DFT results

Zn2PbSe4 (space group I-42m, No. 121), constrained to the Zn2SnSe4 lattice | PBEsol | density of states N(E) averaged over approximately EF ± 0.2 eV: 0.089 states/eV per atom | Poisson's ratio (Voigt–Reuss–Hill average): 0.262 | polycrystalline longitudinal sound velocity: 3.072 km s⁻¹ | S-wave velocity of the polycrystalline material: 1.744 km s⁻¹ | θD from elastic constants: 197.6 K
MoPt3Ni (space group C2/c) | r²SCAN | density of states N(E) averaged over approximately EF ± 0.2 eV: 0.915 states/eV per atom
Cu5Si (space group C2/m) | r²SCAN | density of states N(E) averaged over approximately EF ± 0.2 eV: 0.273 states/eV per atom
Sc2Ag2Cu2InSn (space group P-4m2, No. 115) | HSE06 | density of states N(E) averaged over approximately EF ± 0.2 eV: 0.196 states/eV per atom
tetragonal CsO2, (001)-plane biaxial strain: +2.4% | WC (remark: doubtful: the average over energy may be far from the value at the Fermi level itself, and can even change the other way) | density of states N(E) averaged over approximately EF ± 0.2 eV: 2.305 states/eV per atom
YPt2Ni (space group P4/mmm, No. 123) | PBEsol | density of states N(E) averaged over approximately EF ± 0.2 eV: 0.790 states/eV per atom | avg. Fermi velocity vF: 3.171 10⁵ m/s | spin polarization near EF: -32.29 % | isotropic shear modulus μ (Hill approximation): 79.99 GPa | E_Hill: 208.6 GPa | C11: 253.1 GPa
Y2Ga2Ge2N (space group I4/mmm, No. 139), under an applied pressure of 2.5 GPa | r²SCAN | density of states N(E) averaged over approximately EF ± 0.2 eV: 0.326 states/eV per atom
ZrAgSi2 (space group P4/nmm, No. 129) | LAK | density of states N(E) averaged over approximately EF ± 0.2 eV: 0.404 states/eV per atom
MnPtPdZn (space group F-43m, No. 216), under an applied pressure of 4 GPa | LDA | density of states N(E) averaged over approximately EF ± 0.2 eV: 0.494 states/eV per atom | avg. Fermi velocity vF: 5.352 10⁵ m/s | spin polarization near EF: -31.59 % | largest single-site spin moment (m_max): 3.553 μ_B
Na5CuN2 (space group I4/mmm, No. 139), -0.5% axial strain in the [001] direction | mBEEF | density of states N(E) averaged over approximately EF ± 0.2 eV: 0.305 states/eV per atom | energy difference ΔE with respect to the unstrained lattice: 0.295 meV/atom | applied uniaxial stress (σ > 0 for tension): -0.529 GPa
CoPt4Ni2Cu (space group P4mm) | HSE06 | density of states N(E) averaged over approximately EF ± 0.2 eV: 0.349 states/eV per atom | spin polarization near EF: -33.33 % | largest single-site spin moment (m_max): 2.457 μ_B
Co4Ni (space group Immm, No. 71), (100)-plane biaxial strain: +0.8% | BEEF-vdW | density of states N(E) averaged over approximately EF ± 0.2 eV: 1.175 states/eV per atom | spin polarization near EF: -75.64 % | largest single-site spin moment (m_max): 1.730 μ_B | energy difference ΔE with respect to the unstrained lattice: 1.624 meV/atom | mean in-plane normal stress in the tension-positive convention: 2.989 GPa
Sc3Co2Al4 (space group P-6, No. 174), ferromagnetically ordered | TPSS | density of states N(E) averaged over approximately EF ± 0.2 eV: 0.581 states/eV per atom | spin polarization near EF: -4.78 % | largest single-site spin moment (m_max): 0.575 μ_B
Ce2FeRuSi2 (space group P-4m2) | PBEsol (remark: doubtful) | density of states N(E) averaged over approximately EF ± 0.2 eV: 2.083 states/eV per atom
LiFeS2 (space group I41/amd, No. 141) | PBEsol | density of states N(E) averaged over approximately EF ± 0.2 eV: 0.832 states/eV per atom | spin polarization near EF: -66.12 % | largest single-site spin moment (m_max): 2.295 μ_B
B2 TiAu (space group Pm-3m), at 7.5 GPa | AM05 | density of states N(E) averaged over approximately EF ± 0.2 eV: 1.645 states/eV per atom | avg. Fermi velocity vF: 2.773 10⁵ m/s | largest single-site spin moment (m_max): 0.000 μ_B [experiment: TiAu (orthorhombic Pmma) at ambient pressure: ordered moment 0.15 μB (for Ti, neutron diffraction)]